Calculated properties

When PtPdZn$_{2}$ (space group #47) is calculated with DFT (PBEsol), the density of states at the Fermi level is 0.199 states/eV per atom and the mean Fermi velocity is 11.19 10⁵ m/s.
We ran DFT (PBE) on NiRhZnSi (space group F-43m) (at 6 GPa) and found that its density of states at the Fermi level is 0.511 states/eV per atom and its mean Fermi velocity is 6.441 10⁵ m/s.
When NiSi$_{2}$ (nickel disilicide) (space group #225) (+3% equibiaxial strain in (111)) is calculated with DFT (PBEsol), the density of states at the Fermi level is 0.320 states/eV per atom, the mean Fermi velocity is 6.469 10⁵ m/s and the mean in-plane stress, positive in tension is 7.769 GPa.
We ran PBE+D3(BJ) on HfSnS$_{2}$Se$_{2}$ (space group #10) (+1% biaxial (100) strain at constant perpendicular cell length) and found that its density of states at the Fermi level is 0.141 states/eV per atom, its energy relative to the unstrained cell is 2.026 meV/atom and its mean in-plane stress, positive in tension is 1.322 GPa.
When TiMoS$_{4}$ (space group #187) (at a pressure of 6 GPa) is calculated with r2SCAN+rVV10, the density of states at the Fermi level is 0.262 states/eV per atom.
Measurements on TiB2 (P6/mmm) find a shear modulus of 237 GPa (ceramic), a Young's modulus of 550 GPa (ceramic, hot-pressed), a C11 of 671 GPa (hexagonal), a C12 of 48 GPa (single crystal, dynamic resonance) and a C13 of 98.4 GPa (single crystal, 300 K, rectangular parallelepiped resonance). When hexagonal titanium diboride is calculated with DFT (r2SCAN), the density of states at the Fermi level is 0.136 states/eV per atom, the shear modulus (Hill average) is 268.7 GPa, the Young's modulus (Hill average) is 599.9 GPa, the elastic constant C11 is 679.4 GPa, the elastic constant C12 is 67.00 GPa and the elastic constant C13 is 101.6 GPa.
When FeIr$_{3}$Sn$_{4}$ (space group #146) is calculated with DFT (PBEsol) (remark: not the ground state), the density of states at the Fermi level is 0.618 states/eV per atom, the spin polarisation near the Fermi level is -68.47 % and the largest spin moment on one atom is 1.667 μB.
We ran DFT (PBE) on NbSiC2 (space group P63mc) (at 16 GPa) and found that its density of states at the Fermi level is 0.427 states/eV per atom.
When BaSnO$_{2}$S (space group #123) (at a pressure of 10 GPa) is calculated with DFT (r2SCAN), the density of states at the Fermi level is 0.022 states/eV per atom.
We ran DFT (PBE) on Si$_{4}$Ge$_{3}$C (space group #215) and found that its density of states at the Fermi level is 0.038 states/eV per atom.
When rock-salt columbium carbide is calculated with revPBE, the density of states at the Fermi level is 0.367 states/eV per atom and the mean Fermi velocity is 8.155 10⁵ m/s.
When α-elemental tin is calculated with DFT (PBEsol), the density of states at the Fermi level is 0.065 states/eV per atom.
When PtPdGeSi (space group Pmn21) is calculated with DFT (PBEsol), the density of states at the Fermi level is 0.287 states/eV per atom.
When Ag$_{2}$CaNI (space group #123) (with the lattice vectors of Na$_{2}$CaNI) is calculated with DFT (PBE), the density of states at the Fermi level is 0.081 states/eV per atom.
We ran DFT (LDA) on Al$_{2}$NAs (space group #156) (with the lattice vectors of Al$_{2}$NP) and found that its density of states at the Fermi level is 0.110 states/eV per atom.
We ran DFT (PBEsol) on Mo$_{2}$IrCu (space group #25) and found that its density of states at the Fermi level is 0.696 states/eV per atom and its mean Fermi velocity is 3.972 10⁵ m/s.
We ran vdW-DF-cx on VNiCu (space group #44) (-1.5% uniaxial strain parallel to [001]) (remark: doubtful: the k-mesh, or the interpolation on it, may be too coarse) and found that its density of states at the Fermi level is 0.667 states/eV per atom.
We ran optB86b-vdW on WReTe$_{4}$ (space group #187) (at a pressure of 3 GPa) (remark: doubtful: the k-mesh, or the interpolation on it, may be too coarse) and found that its density of states at the Fermi level is 0.674 states/eV per atom.
When HfRuN$_{2}$ (space group #164) is calculated with DFT (PBE), the density of states at the Fermi level is 0.719 states/eV per atom and the mean Fermi velocity is 2.047 10⁵ m/s.
We ran DFT (LDA) on Sn$_{2}$CGe (space group #115) and found that its density of states at the Fermi level is 0.085 states/eV per atom.
When HgTe (mercury(II) telluride) (space group #225) (with the lattice vectors of PbTe) is calculated with DFT (LDA), the density of states at the Fermi level is 0.770 states/eV per atom and the mean Fermi velocity is 6.443 10⁵ m/s.
When Fe$_{3}$NiO (space group #221) is calculated with DFT (LDA), the density of states at the Fermi level is 1.250 states/eV per atom, the spin polarisation near the Fermi level is -47.89 % and the largest spin moment on one atom is 2.145 μB.
When NbSTe (space group #187) is calculated with DFT (LDA), the density of states at the Fermi level is 1.374 states/eV per atom.
When TiN (space group P63/mmc) is calculated with vdW-DF-cx, the density of states at the Fermi level is 0.575 states/eV per atom.